Calculated properties

Crystal	Symmetry	System	Functional	Remark	Result	observed
(10-2)-oriented ordered Sr0.5Ca0.5BeO2 surface	Pc	-	r2SCAN+rVV10	-	surface formation energy 1.18 J/m²	-
InAlP2	Pna21	(320) surface	r²SCAN	-	surface formation energy 0.79 J/m²	-
(0001)-oriented Ga2IrLa6 surface	P-62m	-	r²SCAN	-	surface formation energy 0.85 J/m²	-
V2Cr2Tl3KCl10F2	P1	-	r²SCAN	-	modulus of rigidity (G) 7 GPa; elastic modulus (E) 18 GPa	-
LiBa6CaLa6NiW6O36	P1	bands: r2scan, kelvin: 600	r2SCAN+DMFT on the frontier bands at 600 K, paramagnetic	-	paramagnetic DMFT energy gap in a low-energy model of the frontier bands 1.8 eV; persistent local magnetic moment along one axis in the paramagnetic state (frontier-band DMFT) 1 Bohr magnetons	-
(100)-oriented AlRu6Ti3Si2 surface	Immm	-	r²SCAN	-	surface formation energy 2.63 J/m²	-
Ru2PtGa4	I4/mmm	(107) surface	r²SCAN	-	surface formation energy 1.41 J/m²	-
(10-10)-oriented AlAg5 surface	P-62m	-	r²SCAN	-	work function φ 4.09 eV	-
(101)-oriented Cu2BaP4 surface	Fddd	-	r²SCAN	-	surface formation energy 0.61 J/m²	-
(001)-oriented V2NbSi surface	P42/mmc	-	r²SCAN	-	surface formation energy 2.23 J/m²	-
Sn3As2Te2S4	R-3m	-	r2SCAN+rVV10	-	compression modulus 44 GPa	-
Al2Zn12Ni15As2	R-3m	-	r²SCAN	-	decomposition energy (negative if stable) 34 meV atom⁻¹; DOS(E_F) 0.44 per eV per atom	-
(21-30)-oriented Zn3Ni2Y surface	P6/mmm	treated as non-magnetic	PBEsol	-	surface formation energy 1.60 J/m²	-
NiY2Si3	Fmmm	-	r²SCAN	-	compression modulus 112 GPa	-
Sn	Cmcm	-	r2SCAN+rVV10	-	atomic volume 37.5 Å³ per atom	Sn (I41/amd): volume 27.05 Å³/atom (diffraction)
Pr3RhTe4	Cc	-	r2SCAN+rVV10	4f levels left out	calculated E_g 0.69 eV	-
ilmenite-type ZnSiO3	R-3	-	HSE06	-	calculated E_g 5.94 eV	-
Ga23SbB8N32	P1	-	HSE06	-	atomic volume 10.6 Å³ per atom	-
CuK11Si12O12N12	P1	-	r2SCAN+rVV10	-	atomic volume 13.3 Å³ per atom	-
Ti9Ni7O24	R3	-	r²SCAN	the magnetic order is undecided	net spin moment 0.10 μ_B/atom	-
WONH	P3m1	-	r2SCAN+rVV10	-	ΔH_f -1.23 eV atom⁻¹	-
Sr3SiO5	P4/ncc	-	a calculation of Ce³⁺'s light (r2SCAN+U ΔSCF and a learned potential's force constants)	-	linewidth of each of the two Ce(III) emission sub-bands at room temperature 294 meV	-
WLaSbO6	Pna21	-	r²SCAN	-	net spin moment 0.00 μ_B/atom	-
GeS2	P42/nmc	-	r2SCAN+rVV10	-	modulus of rigidity (G) 19 GPa; elastic modulus (E) 49 GPa	GeS2 (amorphous): shear modulus 6.06 GPa (glass, listed for glass transition range), Young's modulus 20 GPa
Ba2Sc2(B2O5)(BO3)2	P-1	-	PBE0	-	ΔH_f -3.05 eV atom⁻¹	-
(10-10)-oriented Ac2KTe3 surface	P63/mmc	-	r2SCAN+rVV10	-	surface formation energy 0.58 J/m²	-
V2Cu2O7	C2	-	r2SCAN+U+rVV10	-	atomic volume 12.8 Å³ per atom	V2Cu2O7 (Fdd2): volume 12.67 Å³/atom (diffraction)
(102)-oriented t-ZrO2 surface	-	-	r²SCAN	-	surface formation energy 1.24 J/m²	ZrO2 (tetragonal, P42/nmc): mean surface energy 0.9 J/m² (nanostructure, surface enthalpy, nanocrystalline samples, area from XRD crystallite size, oxide melt solution calorimetry)
Sc4Nb4F27	P-1	(001) surface, another cut	r²SCAN	perhaps lowered by a distortion	surface formation energy 0.48 J/m²	-
ordered SnTe0.25S0.75	R3	-	HSE06 with spin-orbit coupling	-	E_g,dir − E_g (HSE06+SOC) 0.14 eV; spin–orbit lowering of the HSE06 gap E_g 0.23 eV	-
La8Sc7HfO24	P-1	neutral O vacancy, O-rich	r²SCAN	-	ΔE_f 6.43 eV	-
γ-CuTi	-	-	r²SCAN	-	net spin moment 0.00 μ_B/atom	-